DFT results

| Formula | Symmetry | Case | Method | Result | measured |
|---|---|---|---|---|---|
| Ca₂CrNiO₆ | P4/mmm, no. 123 | - | PET-OMat-S (machine-learned potential) | lowest optical-branch frequency at the BZ center (negative for an imaginary mode) -292.9 cm^-1 | - |
| L10 FePd | - | under an applied pressure of 2.5 GPa | PBEsol | lowest optical-branch frequency at the BZ center (negative for an imaginary mode) 179.5 cm^-1 | - |
| Ba₃GeS₄ | Pm3̄m, no. 221 | - | MACE-MPA-0 (machine-learned potential) | lowest optical-branch frequency at the BZ center (negative for an imaginary mode) -203.4 cm^-1 | - |
| B₄AlNAs₄ | R3m, no. 160 | - | GFN1-xTB (tight binding) | lowest optical-branch frequency at the BZ center (negative for an imaginary mode) 74.94 cm^-1 | - |
| BAl₆PAs₆ | Imm2, no. 44 | - | PET-MAD-S 1.6 (machine-learned potential) | lowest optical-branch frequency at the BZ center (negative for an imaginary mode) 60.04 cm^-1 | - |
| VCo2PtSi2 | P21/m | - | SevenNet-l3i5 (machine-learned potential) | lowest optical-branch frequency at the BZ center (negative for an imaginary mode) 67.37 cm^-1 | - |
| NaMg₄LaAs₄ | P2/m, no. 10 | - | PBEsol | lowest optical-branch frequency at the BZ center (negative for an imaginary mode) 80.09 cm^-1 | - |
| ScInSi₂O₇ | C2, no. 5 | - | PBE | lowest optical-branch frequency at the BZ center (negative for an imaginary mode) 124.7 cm^-1 | - |
| K₃ClI₂ | P3̄m1, no. 164 | under biaxial strain of +2.4% in the (112̄0) plane, other dimensions fixed | r²SCAN | lowest optical-branch frequency at the BZ center (negative for an imaginary mode) 39.62 cm^-1; mean electronic dielectric constant ε∞ 2.548; direction-averaged n(0) 1.596 | - |
| HCoS₂ | Cmcm, no. 63 | - | PET-OMat-S (machine-learned potential) | lowest optical-branch frequency at the BZ center (negative for an imaginary mode) -821.8 cm^-1 | - |
| ZrHfO4 | P21/c | -2.25% uniaxial strain along [001] | PBEsol | lowest optical-branch frequency at the BZ center (negative for an imaginary mode) 82.90 cm^-1 | - |
| MgScAlO₄ | R3m, no. 160 | biaxially strained by +1.5% in the (0001) plane | PBE | lowest optical-branch frequency at the BZ center (negative for an imaginary mode) 140.3 cm^-1; mean electronic dielectric constant ε∞ 3.678; direction-averaged n(0) 1.918; linear birefringence (e-ray index minus o-ray index) -0.121 | unstrained MgScAlO4 (YbFe2O4 type, R-3m): refractive index = 1.7726 (single crystal, at 589 nm, along c, variable angle spectroscopic ellipsometry) |
| Y₂Re₄SnGeC₂ | Amm2, no. 38 | - | PET-OMat-S (machine-learned potential) | lowest optical-branch frequency at the BZ center (negative for an imaginary mode) 66.01 cm^-1 | - |
| ReO3-type AlF₃ | - | biaxially strained by +0.75% in the (111) plane | PBEsol | lowest optical-branch frequency at the BZ center (negative for an imaginary mode) 212.7 cm^-1; mean electronic dielectric constant ε∞ 1.919; direction-averaged n(0) 1.385; linear birefringence (e-ray index minus o-ray index) -0.003 | unstrained AlF3 (triclinic): refractive index = 1.38 (at 589 nm) |
| InGaSe₂ | P6₃mc, no. 186 | under biaxial strain of -1.5% in the (0001) plane, other dimensions fixed | PET-OMat-S+D3(BJ) (machine-learned potential) | lowest optical-branch frequency at the BZ center (negative for an imaginary mode) 19.42 cm^-1 | - |
| Mg₂TiSiO₆ | R3, no. 146 | - | PBE | lowest optical-branch frequency at the BZ center (negative for an imaginary mode) 230.5 cm^-1 | - |
| ZrTe₂ | - | 2D form, -1.5% in-plane biaxial strain | PET-OMAD-S (machine-learned potential) | lowest optical-branch frequency at the BZ center (negative for an imaginary mode) 98.27 cm^-1 | - |
| demicheleite-(I) (BiSI) | - | uniaxial [010] strain of -1.5% | PBE+D3(BJ) | lowest optical-branch frequency at the BZ center (negative for an imaginary mode) 26.37 cm^-1; mean electronic dielectric constant ε∞ 10.37; direction-averaged n(0) 3.220 | - |
| CdZnSeTe | P3m1, no. 156 | - | Stillinger-Weber (force field) | lowest optical-branch frequency at the BZ center (negative for an imaginary mode) 69.00 cm^-1 | - |
| WMoN2 | Pnnm | - | PET-OMat-S (machine-learned potential) | lowest optical-branch frequency at the BZ center (negative for an imaginary mode) -79.98 cm^-1 | - |
| full-Heusler MnRh₂Ge | - | - | SevenNet-0 (machine-learned potential) | lowest optical-branch frequency at the BZ center (negative for an imaginary mode) 74.27 cm^-1 | - |
| MgCd₂ZnS₄ | P3m1, no. 156 | biaxially strained by +1.5% in the (0001) plane | PBEsol | lowest optical-branch frequency at the BZ center (negative for an imaginary mode) 35.87 cm^-1; mean electronic dielectric constant ε∞ 5.608; direction-averaged n(0) 2.368 | - |
| PbO | - | 2D form | PBEsol | lowest optical-branch frequency at the BZ center (negative for an imaginary mode) 53.07 cm^-1 | - |
| SrSn₂ | P4₃32, no. 212 | - | PET-MAD-S 1.6 (machine-learned potential) | lowest optical-branch frequency at the BZ center (negative for an imaginary mode) -37.51 cm^-1 | - |
| wurtzite AlAs | - | biaxially strained by -2% in the (101̄0) plane | GFN1-xTB (tight binding) | lowest optical-branch frequency at the BZ center (negative for an imaginary mode) 25.95 cm^-1 | - |
| SnGeSi6 | R3m | - | PBEsol | lowest optical-branch frequency at the BZ center (negative for an imaginary mode) 80.55 cm^-1 | - |
| C | - | 2D form, uniaxial ΔL/L0 = +4% along the in-plane direction orthogonal to a shortest lattice vector | PBEsol | lowest optical-branch frequency at the BZ center (negative for an imaginary mode) 874.8 cm^-1 | - |
| greenockite (CdS) | - | - | revTPSS | lowest optical-branch frequency at the BZ center (negative for an imaginary mode) 41.00 cm^-1 | - |
| hexagonal YAlO₃ | P6₃/mmc, no. 194 | - | r²SCAN | lowest optical-branch frequency at the BZ center (negative for an imaginary mode) 115.9 cm^-1; mean electronic dielectric constant ε∞ 3.545; direction-averaged n(0) 1.883; linear birefringence (e-ray index minus o-ray index) -0.048 | YAlO3 (Pnma): size of the birefringence = 0.017 (single crystal, at 589 nm); YAlO3 (orthorhombic distorted perovskite (Pbnm), Pnma): electronic permittivity = 3.677 (single crystal, along a, 300 K, spectroscopic ellipsometry); YAlO3 (perovskite): refractive index = 1.94 (emission peak 347 nm) |
| IrInAs | F4̄3m, no. 216 | - | PET-MAD-S 1.6 (machine-learned potential) | lowest optical-branch frequency at the BZ center (negative for an imaginary mode) 116.6 cm^-1 | - |
| ScIn₃O₆ | Cm, no. 8 | - | PBEsol | lowest optical-branch frequency at the BZ center (negative for an imaginary mode) 49.62 cm^-1; mean electronic dielectric constant ε∞ 4.810; direction-averaged n(0) 2.193 | - |
| Co₄B₃ | C2/c, no. 15 | - | PET-OMat-S (machine-learned potential) | lowest optical-branch frequency at the BZ center (negative for an imaginary mode) 111.1 cm^-1 | - |